First-principles data

When the Hg5SeTe4(010) surface [Cm] (9.1 Å film) is calculated with HSEsol, the electron affinity is 4.27 eV.
We ran DFT (PBE) on a neutral Sn-on-Si antisite (next to 2 Ge, 1 Si and 1 Sn) in SnSi2Ge3 [Cm] (36-atom cell, from the pure elements) and found that its formation energy is 0.24 eV.
When the GaLi2Pt(110) surface [F-43m] (8.5 Å film) is calculated with DFT (PBE), the density of states within about 0.2 eV of the Fermi level is 0.377 states/eV per atom.
When a substitutional Ag impurity at the Ni site (Ag_Ni) in Ni2Pt [P-3m1] (under -3% of biaxial strain in the (0001) plane ({111} on the underlying cubic axes), 12.5% Ag) is calculated with DFT-LDA, the density of states within about 0.4 eV of the Fermi level is 1.360 states/eV per atom, the spin polarisation near the Fermi level is -54.71 %, the net spin moment of the cell is 5.231 μB and the largest spin moment on one atom is 0.703 μB.
We ran rev-vdW-DF2 on rucklidgeite (Bi2PbTe4) and found that its lattice constant a is 4.471 Å, its lattice constant c is 42.14 Å, its density is 7.755 g/cm³, its mean distance to the nearest neighbour is 3.154 Å and its mean spacing of the layers is 14.05 Å. Experiment gives it a = 4.442, c = 41.778 Å (powder X-ray diffraction) and a density of 7.92 g/cm³ (trigonal).
We ran DFT (PBEsol) on a substitutional Si impurity at the N site (Si_N) (site 2 of 6) in AlGa7N8 [Cm] (1 in 24) and found that its substitution energy is 5.63 eV.
We ran r2SCAN meta-GGA on C14 Laves phase CaLi2 [P63/mmc] and found that its density of states within about 0.4 eV of the Fermi level is 0.647 states/eV per atom.
We ran HSE06@PBE on a two-dimensional crystal of 2H-lead iodide [P-3m1] (2 layers) and found that its ionization potential is 6.68 eV.
When lithium arsenide (Li3As) [Fm-3m] is calculated with DFT (PBE), the formation energy is -0.69 eV/atom. As measured, Li3As (P63/mmc) has a formation enthalpy of -340 kJ/mol.
We ran MACE-MPA-0 (machine-learned potential) on titanium orthosilicate (TiSiO4) [P2] and found that its volume is 16.1 Å³/atom.
When a substitutional N impurity at the P site (N_P) (site 2 of 2) in As3Ga5P2 [R3m] (1 in 8) is calculated with r2SCAN+D4+SOC (remark: doubtful: it includes the strain energy of another functional's geometry), the substitution energy is 1.46 eV.
When the antifluorite potassium sulfide(111) surface (4.2 Å film) is calculated with HSE06@PBE, the electron affinity is 1.08 eV.